Calculated properties

Crystal; Space group; Case; Functional; Remark; Result; observed
tetragonal AlIn2GaN4; I-4; -; vdW-DF3-opt1; -; atomic volume 13.1 A^3/atom; -
(001) monoclinic V2CuGa surface; P21/m; 8.3-Å-thick slab; r²SCAN+SOC; -; vacuum work function 5.12 eV; -
(001) monoclinic AuAgSn2 surface; P21/m; 21.1-Å-thick slab; vdW-DF; doubtful; average DOS within approximately ±0.2 eV of the Fermi level 0.383 states/eV per atom; -
orthorhombic Pt2Al; Pnma; -; HSE06; -; average DOS within approximately ±0.4 eV of the Fermi level 0.279 states/eV per atom; -
Cu3Au-type ScIr3; -; -; PBEsol; -; average DOS within approximately ±0.4 eV of the Fermi level 0.911 states/eV per atom; -
trigonal Hf3Ta2S5Se5; P3m1; iodine substituting for sulfur (site 1 of 5), site fraction 1/15; HSE06+D3(BJ); -; energy of substitution 0.39 eV; -
trigonal Ta5NbAs3P3; P3m1; neutral arsenic vacancy defect (site 2 of 3), 36-atom simulation cell; HLE17; -; average DOS within approximately ±0.4 eV of the Fermi level 0.360 states/eV per atom; -
(010) monoclinic Mg2Zn2S3Te surface; Cm; 4.0-Å-thick slab; HSE06; -; surface energy γ 0.30 J/m2; -
(11-20) trigonal Ir2CoAl surface; P3m1; 6.8-Å-thick slab; PBEsol; -; surface energy γ 2.64 J/m2; -
(101) tetragonal Sc3NiZn2 surface; P4/mmm; 12.3-Å-thick slab; PBEsol; -; surface energy γ 1.60 J/m2; -
Nb2WMo; F-43m; -; PBEsol; -; lowest optical phonon frequency at Γ (imaginary shown as negative) 181.4 cm⁻¹; -
orthorhombic Pd5Ag3; Fmmm; -; MACE-MPA-0 (machine-learned potential); -; ΔH_f -0.02 eV per atom; -
(11-20) rhombohedral SnGe3 surface; R-3; 5.2-Å-thick slab; PBEsol; -; average DOS within approximately ±0.2 eV of the Fermi level 0.385 states/eV per atom; -
(110) tetragonal FeNi5 surface; P4/mmm; 3.5-Å-thick slab; r2SCAN; -; surface energy γ 2.46 J/m2; -
Hf2SnS6; P-31m; sheet, 3 layers; r²SCAN+D3(BJ); -; electron effective mass 0.38 m_e; -
PtS; Fm-3m; -; r2SCAN; -; atomic volume 15.8 A^3/atom; PtS (P42/mmc): volume = 18.36 Å³/atom (diffraction)
L21 TiCu2In; -; neutral titanium-on-indium antisite, relative to the pure elements, supercell of 32 atoms; PBEsol; -; formation energy E_f 0.50 eV; -
V10Si6C; P-31m; -; r2SCAN; -; "lattice constant a 7.098 Å; c-axis lattice parameter 4.794 Å"; -
(100) tetragonal ZrAu2Al2 surface; P4/nmm; 4.1-Å-thick slab; r²SCAN+SOC; doubtful: it includes the strain energy of another functional's geometry; surface energy γ 1.30 J/m2; -
monoclinic In6GaTe4Se3; Cm; chlorine substituting for selenium (site 3 of 3), site fraction 1/9; LDA; doubtful: it includes the strain energy of another functional's geometry; energy of substitution -0.47 eV; -
Fr2Te3; Cmc21; (110) surface, 20.8 Å film; PET-MAD-S 1.6 (machine-learned potential); -; surface energy γ 0.20 J/m2; -
Sb4As2TeSe3; Cm; -; r²SCAN+D3(BJ); -; ΔH_f -0.15 eV per atom; -
Ag2GeS3; Cmc21; Ga substituting for Ge, 1 in 6; SevenNet-l3i5 (machine-learned potential); -; energy of substitution -0.60 eV; -
InBr2; Pnna; Pb substituting for In (4-fold site), 1 in 16; MACE-MPA-0 (machine-learned potential); -; energy of substitution 0.42 eV; -